{"compound": "ZrSCl", "space_group": "P3m1, trigonal", "method": "r2SCAN+rVV10", "volume [Å³/atom]": 22}
{"compound": "TlYSe₂", "space_group": "R3m, rhombohedral", "method": "r2SCAN+rVV10", "volume [Å³/atom]": 29}
{"compound": "Ti4CoGa5", "space_group": "P4/mmm", "method": "r²SCAN", "magnetic moment per atom [μB/atom]": 0.0}
{"compound": "UBe₁₄C₈", "space_group": "P3̄m1, trigonal", "method": "time-dependent r2SCAN", "energy of the dominant peak in the electron energy-loss spectrum from time-dependent DFT [eV]": 22.7}
{"compound": "SbSCl", "space_group": "Pm, monoclinic", "method": "HSE06", "calculated Eg^dir [eV]": 2.84}
{"compound": "Li4Cd3ZnP4", "space_group": "Pmn21", "method": "r²SCAN", "heat of formation [eV per atom]": -0.5}
{"compound": "AgHCO₃", "space_group": "P1̄, triclinic", "method": "r2SCAN+D4, averaged at 300 K", "⟨mh*⟩ [m_0]": 1.92}
{"compound": "MoSeS", "space_group": "P-6m2", "method": "a calculation of effective masses (r2SCAN on HSE06+D3's structure, without spin-orbit coupling)", "hole effective mass in the heaviest direction [m_0]": 12.48, "energy separation between the highest and second-highest valence bands at the VBM k-point [eV]": 0.76, "minimum energy separation to the next conduction band for states near the CBM [eV]": 0.93, "minimum energy spacing between the highest and second-highest valence bands near the band edge [eV]": 0.70}
{"compound": "Cd₂P₂Se₆", "space_group": "R3̄, rhombohedral", "method": "r2SCAN+D4", "heat of formation [eV per atom]": -0.4}
{"compound": "Cs₃PO₄", "space_group": "Pmmn, orthorhombic", "method": "r²SCAN", "density [g/cm³]": 4.67, "decomposition energy ΔEd (compound minus competing phases) [meV per atom]": 14, "cohesive energy (E_coh) [eV per atom]": 4.43}
{"compound": "epsilon-Ti2N", "space_group": "P42/mnm", "method": "phonons alone in r2SCAN, at 300 K", "r2SCAN electron mean free path at room temperature [nm]": 5.9}
{"compound": "CsSrIrH₆", "space_group": "F4̄3m, cubic", "method": "r²SCAN", "density [g/cm³]": 5.07, "cohesive energy (E_coh) [eV per atom]": 3.15}
{"compound": "Sr₂BiSbO₆", "space_group": "P2₁/c, monoclinic", "method": "DD-r2SCANH with spin-orbit coupling", "calculated bandgap energy [eV]": 3.6}
{"compound": "ordered Sr₀.₅Ca₀.₅ZrO₃", "space_group": "P4₂mc, tetragonal", "system": "start: r²SCAN", "method": "GW (G₀W₀@r2SCAN)", "calculated bandgap energy [eV]": 6.0}
{"compound": "CuSbSe₂", "space_group": "Cmc2₁, orthorhombic", "method": "r2SCAN+rVV10", "heat of formation [eV per atom]": -0.2, "measured": "CuSbSe2 (Pnma): formation enthalpy = -98.4 kJ/mol (at 298 K, by electromotive force measurements)"}
{"compound": "KTlTe₂", "space_group": "P6̄m2, hexagonal", "method": "r²SCAN", "high-frequency dielectric constant": 6.30}
{"compound": "Rb2V3O6F5", "space_group": "Amm2", "method": "r²SCAN", "magnetic moment per atom [μB/atom]": 0.0}
{"compound": "Rb₃TlF₆", "space_group": "R3̄, rhombohedral", "method": "HSE06", "calculated bandgap energy [eV]": 5.7}
{"compound": "Li₂HF", "space_group": "P3̄m1, trigonal", "method": "r²SCAN", "heat of formation [eV per atom]": -1.8}
{"compound": "YPaAl₂C₃", "space_group": "P2/m, monoclinic", "method": "r2SCAN, from the Fermi surface", "average plasma frequency [eV]": 2.11}
{"compound": "BaPdP", "space_group": "P-6m2", "method": "optB86b-vdW", "magnetic moment per atom [μB/atom]": 0.0}
{"compound": "AcZn3N3", "space_group": "R-3", "method": "HSE06", "calculated bandgap energy [eV]": 1.9}
{"compound": "CuS", "space_group": "P4₂/mmc, tetragonal", "method": "r2SCAN+rVV10", "heat of formation [eV per atom]": -0.2, "measured": "CuS (covellite, P63/mmc): formation enthalpy = -53.1 kJ/mol, or -0.275 eV/atom (298.15 K)"}
{"compound": "NaBa2As", "space_group": "R-3m", "system": "element: Na", "method": "a learned potential, harmonic, on a structure that the potential relaxed and DFT didn't", "lowest zone-center optical phonon frequency (MLIP, imaginary shown as negative) [1/cm]": 65, "MLIP highest zone-center phonon frequency without the non-analytical correction [1/cm]": 131, "MLIP-predicted frequency of the softest cell-doubling mode (negative for an unstable mode) [1/cm]": 17, "frequency of the most unstable phonon mode with a machine-learned interatomic potential (negative, or 0 if all modes are stable) [1/cm]": 0, "maximum phonon frequency (machine-learning potential) [1/cm]": 151, "mean phonon frequency ⟨ω⟩ (MLIP) [1/cm]": 85}
{"compound": "Nb5B3C", "space_group": "Amm2", "method": "r²SCAN", "density [g/cm³]": 7.59, "decomposition energy ΔEd (compound minus competing phases) [meV per atom]": 102, "cohesive energy (E_coh) [eV per atom]": 7.15, "density of states at the Fermi level [per eV per atom]": 0.38}
{"compound": "AgSc2O4H", "space_group": "R-3m", "method": "r2SCAN+rVV10", "density [g/cm³]": 4.63, "decomposition energy ΔEd (compound minus competing phases) [meV per atom]": 37, "cohesive energy (E_coh) [eV per atom]": 5.83}
{"compound": "CsAu₃Ge", "space_group": "P4mm, tetragonal", "method": "r²SCAN", "density [g/cm³]": 10.49, "decomposition energy ΔEd (compound minus competing phases) [meV per atom]": 51, "cohesive energy (E_coh) [eV per atom]": 3.17, "density of states at the Fermi level [per eV per atom]": 0.15}
{"compound": "Li6MgBr6Cl2", "space_group": "Imm2", "method": "r²SCAN", "magnetic moment per atom [μB/atom]": 0.0}
{"compound": "Na₂TiBr₆", "space_group": "R3̄, rhombohedral", "method": "HSE06", "calculated bandgap energy [eV]": 2.6}
{"compound": "BaNiN", "space_group": "P4₂/mmc, tetragonal", "method": "r2SCAN+rVV10", "calculated bandgap energy [eV]": 0.0}
{"compound": "BiRhSe", "space_group": "P2₁3, cubic", "method": "r2SCAN+rVV10", "remark": "without LO-TO splitting", "highest optical phonon frequency at Γ [1/cm]": 226}
{"compound": "K₄Ge₂SiTe₆", "space_group": "P2₁, monoclinic", "method": "r²SCAN", "density [g/cm³]": 3.94, "decomposition energy ΔEd (compound minus competing phases) [meV per atom]": 22, "cohesive energy (E_coh) [eV per atom]": 2.98}